Computed values

Compound	Symmetry	measured	Theory	Remark	V/N [Å3/atom]
TiRuSi	P-62m	TiRuSi (Ima2): volume = 14.16 Å³/atom (diffraction)	GGA-PBEsol	-	14
monoclinic ordered K2Na0.5Li0.5BP2	No. 8	-	AM05	-	26
tetragonal silver(II) fluoride	No. 140	AgF2 (Pbca): volume = 13.59 Å³/atom (diffraction)	GGA-PBEsol	-	14
rhombohedral CuGeMnNiO6	No. 146	-	PET-OMat-S (machine-learned potential)	not the ground state	10